Computed values

Rb<sub>2</sub>AuBr<sub>3</sub>Cl in Amm2 was studied in r²SCAN, where its V/N equals 36.5 A^3/atom.
Sb4Se4I3Cl in Cm was studied in HSE06+D3(BJ), where its V/N equals 30.0 A^3/atom.
WPd<sub>4</sub> in I4/m was studied in GGA-PBEsol, where its V/N equals 14.5 A^3/atom.
Within r²SCAN, Ni<sub>3</sub>V<sub>2</sub>O<sub>8</sub> (nickel orthovanadate) in P-1 is found to have a V/N of 11.3 A^3/atom. In the lab, Ni3V2O8 (Cmce) shows a volume of 10.65 Å³/atom (diffraction).
Within HSE06+D3(BJ), stibnite (antimony(III) sulfide) in Pnma is found to have a V/N of 23.0 A^3/atom. When it is measured, the volume is 24.41 Å³/atom (diffraction).
In<sub>3</sub>Al<sub>2</sub>N<sub>4</sub>As in R3m (-2% biaxial strain in the (10-10) plane) was studied in r²SCAN, where its V/N equals 15.3 A^3/atom.
Within GGA-PBEsol, PtAu<sub>2</sub> in C2/m (-1.2% uniaxial strain along [100]) is found to have a V/N of 16.3 A^3/atom.
Within N12, Au<sub>2</sub>Ga<sub>2</sub>P<sub>2</sub>SbAs in P2 is found to have a V/N of 22.6 A^3/atom.
Within vdW-DF3-opt1, A15 Nb<sub>3</sub>Ir (+1% biaxial strain in the (001) plane) is found to have a V/N of 17.1 A^3/atom. Experimentally, unstrained Nb3Ir (Pm-3n) has a volume of 16.89 Å³/atom (diffraction).
Cu2Ga2STe3 in C2 was studied in HSE, where its V/N equals 25.2 A^3/atom.
Within r²SCAN, Mo<sub>2</sub>Pt<sub>3</sub>Ni in P-6m2 is found to have a V/N of 14.6 A^3/atom.
Within PET-MAD-S 1.6+D3(BJ) (machine-learned potential), orthorhombic cadmium orthostannate (+0.75% uniaxial strain along [001]) is found to have a V/N of 12.6 A^3/atom. Measurements on unstrained Cd2SnO4 (Pbam) find a volume of 12.51 Å³/atom (diffraction).